- rock-salt PbTe in Fm-3m, at 0.5 GPa: r²SCAN volume 34.3 Å³/atom; vs experiment: PbTe (Fm-3m) at ambient pressure: volume = 29.18 Å³/atom (diffraction)